Calculated properties

| formula | space group | system | observed | functional | remark | result |
|---|---|---|---|---|---|---|
| Cu2Bi2HfO4SeS | Cmcm, orthorhombic | - | - | GGA-PBEsol | - | formation energy -1.49 eV/atom |
| ordered Hg0.75Cd0.25S | P-43m, cubic | lattice fixed to that of Pb3CdS4 | - | GGA-PBEsol | - | theoretical band gap 0.00 eV |
| TiGe | Cmmm, orthorhombic | lattice fixed to that of TiSi | - | HSE | doubtful | mean Fermi velocity 5.549 10⁵ m/s |
| Hg2STe | R3m | - | - | GGA-PBEsol | - | density 7.775 g/cm³; mean distance to the nearest neighbour 2.615 Å; lattice constant a 4.384 Å; lattice constant c 21.59 Å; mean distance from the Hg site to its 4 nearest neighbours 2.695 Å |
| yttrium fluoroselenide | C2/m, monoclinic | - | - | SevenNet-0+D3(BJ) (machine-learned potential) | - | bulk modulus 64 GPa |
| C12H16CdN2O8 | C2/m, monoclinic | external pressure of 6 GPa | - | rVV10 | - | electron effective mass 1.45 m_e |
| CuAl2-type iron digermanide | - | - | ordered moment = 1 μB (for Fe, 4.2 K, approximate) | GGA-PBEsol | - | density of states within about 0.2 eV of the Fermi level 0.489 states/eV per atom; spin polarisation near the Fermi level -24.90 %; largest spin moment on one atom 1.167 μB |
| Ag2AuCu5 | Imma, orthorhombic | - | - | GGA-PBEsol | - | theoretical band gap 0.00 eV |
| chalcopyrite-type CuPN2 | - | -0.8% isotropic strain within the (100) plane | - | DD-PBE0 | - | theoretical smallest direct gap 3.544 eV |
| C2H6Hg | P21/c, monoclinic | - | - | PBEsol+D3(BJ) | - | hole mass (harmonic mean over directions) 1.724 m_e |
| CdMnSSe | Pmm2 | spins ferromagnetic | - | HSE | - | largest spin moment on one atom 4.503 μB |
| Cu2CrSe4 | P-42m, tetragonal | - | - | r2SCAN+rVV10 | - | volume 22.3 Å³/atom |
| Cd5Al2 | I4/mmm, tetragonal | external pressure of 2.5 GPa | - | HSE | - | density of states within about 0.2 eV of the Fermi level 0.269 states/eV per atom |
| trirutile-type lithium hexafluorotitanate | - | - | - | TASK | - | hole mass (harmonic mean over directions) 3.770 m_e |
| V2Pd3 | I4/mmm, tetragonal | +3% [110] uniaxial strain, lateral dimensions fixed | - | MEAM (force field) | - | energy relative to the unstrained cell 9.595 meV/atom; uniaxial stress, positive in tension 6.880 GPa |
| SrPd5Ga2 | Immm, orthorhombic | -2.4% isotropic strain within the (100) plane | - | SevenNet-0 (machine-learned potential) | - | volume 18.1 Å³/atom |
| CoPd4Zn | P4/mmm, tetragonal | external pressure of 12 GPa | - | HSE | - | density of states within about 0.2 eV of the Fermi level 0.284 states/eV per atom; spin polarisation near the Fermi level -29.14 %; largest spin moment on one atom 2.422 μB |
| Zr4Ti2VBi | Amm2 | - | - | vdW-DF | - | density of states within about 0.2 eV of the Fermi level 1.314 states/eV per atom |
| Rb3NbO4 | I-42m, tetragonal | - | - | SCAN+rVV10 | - | electron effective mass 0.58 m_e |
| Ti3S4SeTe | P3m1 | at 4 GPa | - | r2SCAN+D3(BJ) | - | lattice constant a 3.413 Å; lattice constant c 17.00 Å; density 4.632 g/cm³; mean distance to the nearest neighbour 2.460 Å; shortest distance from S to its first shell of neighbours 2.406 Å; longest distance from S to its first shell of neighbours 2.417 Å |
| Ir3Te4 | R-3m, rhombohedral | biaxially strained by +1.6% in the (11-20) plane, cell otherwise fixed | - | PET-OMat-S (machine-learned potential) | - | energy relative to the unstrained cell 4.272 meV/atom; mean in-plane stress, positive in tension 1.690 GPa |
| MnFe2Al | P4/mmm, tetragonal | lattice fixed to that of MnFe2Ga | - | LDA | - | density of states within about 0.2 eV of the Fermi level 0.960 states/eV per atom; mean Fermi velocity 2.858 10⁵ m/s; spin polarisation near the Fermi level -4.50 %; largest spin moment on one atom 1.944 μB; magnetocrystalline anisotropy (positive for an easy axis) -0.017 meV/atom; magnetocrystalline anisotropy per volume (positive for an easy axis) -0.240 MJ/m³ |
| α-boron oxide | P3121, trigonal | - | - | HSE06@PBE | - | theoretical smallest direct gap 8.789 eV |
| Ti3Al | P63/mmc | - | volume = 16.72 Å³/atom (300 K, diffraction) | GGA-PBEsol | - | volume 16.1 Å³/atom |
| bromosilane | Cmc21, orthorhombic | - | - | r2SCAN-L | - | electron effective mass 0.71 m_e |
| CsTlHg2Sb2 | P-3m1 | - | - | r²SCAN | - | formation energy -0.24 eV/atom |
| rhombohedral graphite (carbon) | R-3m, rhombohedral | +1% [11-20] uniaxial strain, lateral dimensions fixed | unstrained C (diamond, Fd-3m): refractive index = 2.42 (at 514.5 nm) | r2SCAN+rVV10 | - | reflectance at 589 nm 27.40 %; refractive index at 589 nm 2.526; extinction coefficient at 589 nm 1.218; refractive index at 193 nm 0.849; extinction coefficient at 193 nm 0.597 |
| Mg2Zn5STe6 | Cm, monoclinic | lattice fixed to that of Mg2Cd5STe6 | - | r²SCAN | - | theoretical smallest direct gap 1.288 eV |
| lutetium monotelluride | P-6m2, hexagonal | - | - | GGA-PBEsol | - | formation energy -1.15 eV/atom |
| Pb2FeNbO6 | Fm-3m, cubic | - | - | PET-OMat-S (machine-learned potential) | not the ground state | volume 12.7 Å³/atom |
| Sr3Ga3Ge2TaO14 | P321, trigonal | biaxially strained by +3% in the (0001) plane, cell otherwise fixed | - | LDA | - | theoretical band gap 3.24 eV |
| Ru2CoNi2Al3 | R3m, rhombohedral | under uniaxial strain of +1% in the [1-100] direction | - | HSE | doubtful: the cells may be in different spin or electronic states, so their differences needn't come from the stated change | density of states within about 0.2 eV of the Fermi level 0.242 states/eV per atom; spin polarisation near the Fermi level -6.87 %; largest spin moment on one atom 2.353 μB |